DFT results

Compound & Space group & Case & Theory & Remark & Result & experiment \\
\hline
tetra-auricupride (AuCu) & - & - & PET-OMat-S (machine-learned potential) & - & cell volume per atom 14.9 A^3/atom & volume = 14.39 Å³/atom (diffraction) \\
trigonal MgO3Zn2 & P3m1 & under biaxial strain of +0.75% in the (10-10) plane & DFT-PBEsol & - & computed lowest direct band-gap energy E_dir 1.098 eV & MgO3Zn2 (alloy, P63mc): band gap = 3.99 eV (film, optical transmission) \\
Se & Pbam & - & r2SCAN+D3(BJ) & doubtful & average band velocity magnitude at E_F 12.06 10⁵ m/s & - \\
monoclinic Al4As7Ga4Sb & Pm & -3% [001] uniaxial strain, lateral dimensions fixed & DFT-PBEsol & - & electron effective mass m* 0.07 m_e & - \\
tetragonal ordered CoGe0.5Si0.5 & P4/mmm & - & DFT-PBE & doubtful: it includes the strain energy of another functional's geometry & formation enthalpy -0.20 eV atom⁻¹ & - \\
orthorhombic In3Lu2Zn3 & Pmm2 & - & DFT-PBE & - & D_calc 8.763 g/cm³; average nearest-neighbor distance 2.939 Å; lattice parameter along the a axis 4.315 Å; b-axis length 6.267 Å; c-axis lattice parameter 6.240 Å; mean Zn-site bond distance (CN = 12) 3.069 Å & - \\
cubic perovskite CsNbO3 & - & - & vdW-DF-cx & - & formation enthalpy -2.61 eV atom⁻¹ & - \\
PdAg5Sn2 & Pmm2 & - & PET-OMat-S (machine-learned potential) & - & min. optical phonon freq. at Γ (imag. as negative) 27.81 cm^-1 & - \\
rhombohedral CrFeO3 & R3c & under biaxial strain of +2% in the (0001) plane, other dimensions fixed & LDA+U & - & largest local spin magnetic moment μ_spin 4.125 Bohr magnetons & - \\
rhombohedral B2MnO6V & R-3 & applied [11-20]–[1-100] shear of +3.38% & vdW-DF-C09 & - & magnetic moment per atom 0.60 μB per atom & - \\
monoclinic GeSi5 & P2/m & - & DFT-PBEsol & - & cell volume per atom 20.5 A^3/atom & - \\
BaSrTi2O6 & Cm & -1% uniaxial strain along [010] & rigid-ion Morse (force field) & doubtful & E_strain 0.563 meV/atom; uniaxial stress (tension positive) -1.486 GPa & - \\
As3GaN4 & P3m1 & - & DFT-PBEsol & - & D_calc 4.508 g/cm³; average nearest-neighbor distance 1.944 Å; lattice parameter along the a axis 3.046 Å; c-axis lattice parameter 16.07 Å; mean As-site bond distance (CN = 4) 2.259 Å & - \\
orthorhombic CoFe3Ni & Fmm2 & under biaxial strain of -1.2% in the (100) plane & DFT-PBEsol & doubtful & density of electronic states g(E) within roughly 0.2 eV on either side of the Fermi level 0.908 states/eV per atom & - \\
rhombohedral Hf3N5V2 & R-3m & under biaxial strain of +3% in the (0001) plane & MS2 & - & density of electronic states g(E) within roughly 0.2 eV on either side of the Fermi level 0.538 states/eV per atom & - \\
trigonal ordered AlP0.5As0.5 & P3m1 & - & HSE06@PBE & - & computed lowest direct band-gap energy E_dir 2.605 eV & - \\
hexagonal P2Se3Y4 & P-6m2 & fixed Y4P2S3 cell & DFT (LDA) & - & computed band gap 0.00 eV & - \\
tetragonal Hf2O8SiTi & I-4m2 & - & DFT-PBE & - & computed lowest direct band-gap energy E_dir 3.846 eV & - \\
trigonal AlIn2P3 & P3m1 & - & DFT-PBE & - & bulk modulus K 66 GPa & - \\
Ge2C3 & R-3m & at 3 GPa & rVV10 & - & cell volume per atom 11.3 A^3/atom & - \\
YErV2O8 & I-4 & +3% biaxial strain in the (001) plane, other dimensions held & DFT-PBEsol & - & average nearest-neighbor distance 1.846 Å; min. Er–1NN distance 2.373 Å; maximum first-shell Er–neighbour separation r_max 2.423 Å & - \\
PtS2 & P-3m1 & - & GFN1-xTB (tight binding) & without LO-TO splitting & maximum zone-center phonon frequency (no LO-TO splitting) 262 cm^-1 & PtS2 (P-3m1): highest zone-centre phonon = 343 cm⁻¹ (film, Raman) \\
Se2Ti & - & 2D form & DFT-r2SCAN & - & electron work function 5.42 eV & - \\
ZnGeN2 & R3m & - & optB88-vdW & without LO-TO splitting & maximum zone-center phonon frequency (no LO-TO splitting) 719 cm^-1 & ZnGeN2 (Pna21): highest zone-centre phonon = 785.9 cm⁻¹ (single crystal, polarized micro-Raman) \\
trigonal CdMgS3Zn & P3m1 & - & GLLB-SC & - & computed band gap 3.08 eV & - \\
TaTiSi4 & Amm2 & - & DFT-PBEsol & - & formation enthalpy -0.52 eV atom⁻¹ & - \\
monoclinic ordered Ge0.75Si0.25 & C2/m & under biaxial strain of +0.8% in the (100) plane & DFT-PBE & - & computed lowest direct band-gap energy E_dir 0.517 eV & - \\
rhombohedral C2MoTa & R-3m & under 3 GPa & DFT-PBE & - & cell volume per atom 10.7 A^3/atom & - \\
trigonal IMgPZn & P3m1 & under biaxial strain of -0.8% in the (0001) plane & DFT-PBEsol & - & E_strain 1.214 meV/atom; average in-plane stress (tensile positive) -0.814 GPa & - \\
tetragonal BaO6PbSnTi & I-4m2 & - & DFT-PBE & - & cell volume per atom 13.5 A^3/atom & - \\
Pb2CuHgO4 & P4/mmm & - & DFT-r2SCAN & - & density of electronic states g(E) within roughly 0.2 eV on either side of the Fermi level 0.099 states/eV per atom & - \\
MnVSb2 & P-3m1 & - & AM05 & - & magnetic moment per atom 1.03 μB per atom & - \\